First-principles data

Calculations on sodium indium sulfide (NaInS2) (No. 156) with HSE06 yield a volume of 23.2 Å^3/atom. When NaInS2 (R-3m) is measured, the volume is 20.76 Å³/atom (diffraction).
With SOGGA, we obtain for In2RbKAs2O (No. 8) ([010], [100] shear strain component = +1.5%) a calculated band-gap energy of 0.79 eV.
Calculations on Bi2Ba2O2Te3 (No. 12) with TPSS (remark: doubtful: it includes the strain energy of another functional's geometry) yield an E_form of -1.46 eV per atom.
With HISS, we obtain for CaAgMgSi2 (I-4m2) a lowest zone-center optical phonon frequency (negative if imaginary) of 116.9 cm-1.
Calculations on cesium iron fluoride (CsFeF6) (No. 166) (fixed FrFeF6 cell) with B3LYP yield a lowest zone-center optical phonon frequency (negative if imaginary) of 24.16 cm-1.
Calculations on strontium calcium gold arsenide (Sr3CaAu4As4) (No. 12) with SevenNet-l3i5 (machine-learned potential) yield a volume of 24.9 Å^3/atom.
Calculations on Sn2Pb2S3Se (No. 166) (-1.5% [0001] uniaxial strain) with r2SCAN+rVV10 yield a strain energy of 0.956 meV/atom and a uniaxial stress (+ tensile, − compressive) of -0.782 GPa.
With rigid-ion Morse (force field), we obtain for calcium tin oxide (CaSnO3) (No. 148) a volume of 13.4 Å^3/atom. When it is measured, the volume is 13.29 Å³/atom (diffraction).
With PBEsol, we obtain for Li2MgSiTe4 (No. 121) a compression modulus of 29 GPa.
With r2SCAN+rVV10, we obtain for Ge6SSeTe4 (P3m1) a CBM effective mass of 0.23 m_0.
Calculations on lithium scandium niobium oxide (LiSc2NbO6) (No. 146) (+3% isotropic strain within the (0001) plane) with HSE06 yield a volume of 12.1 Å^3/atom.
Calculations on lithium aluminum oxide (LiAlO2) (No. 122) with LDA (remark: without LO-TO splitting) yield a highest Γ-point phonon frequency of 776 cm-1.
With LDA, we obtain for LuYO2H2 (No. 115) a hole conductivity effective mass (directional harmonic mean) of 1.506 m_0.
With PET-MAD-S 1.6 (machine-learned potential), we obtain for Hg2Pb4Se4TeS (No. 8) (remark: without LO-TO splitting) a highest Γ-point phonon frequency of 205 cm-1.
With r2SCAN, we obtain for Rb2AsOF5 (I4mm) a CBM effective mass of 0.79 m_0.
Calculations on the W-Ti-Ru compound WTi2Ru5 (No. 42) with r2SCAN yield a calculated band-gap energy of 0.00 eV.
Calculations on NbSiAs (P4/nmm) (-1% biaxial strain in the (110) plane) with HSE06 yield a volume of 15.7 Å^3/atom. When unstrained NbSiAs (P4/nmm) is measured, the volume is 16.04 Å³/atom (diffraction).
With LDA, we obtain for GaIn3As3Sb (No. 6) (+1.5% [001] uniaxial strain) a calculated band-gap energy of 0.00 eV.
With HSE06, we obtain for Y4In3GaSe2 (Pm) (+0.8% uniaxial strain along [010]) a calculated band-gap energy of 0.00 eV.
Calculations on Cs2MgC2O6 (R-3m) with MACE-MPA-0 (machine-learned potential) (remark: without LO-TO splitting) yield a highest Γ-point phonon frequency of 1357 cm-1.
Calculations on magnesium cadmium sulfide (Mg2Cd3S5) (No. 160) (+1.5% isotropic strain within the (0001) plane) with PBEsol (remark: without LO-TO splitting) yield a highest Γ-point phonon frequency of 376 cm-1.
With PBEsol, we obtain for BiAgSeF2 (No. 63) (remark: doubtful: two programs disagree under PBEsol) a CBM effective mass of 0.50 m_0.
With PBEsol, we obtain for Li2Ga2SeTe3 (C2) (remark: doubtful) a CBM effective mass of 0.23 m_0.
With PBEsol, we obtain for Zn2HgBeMg2Te6 (No. 5) a vL (polycrystal) of 3.566 km s⁻¹, an aggregate shear-wave velocity VS of 1.832 km s⁻¹ and a Debye temperature ΘD from the average sound velocity of 197.7 K.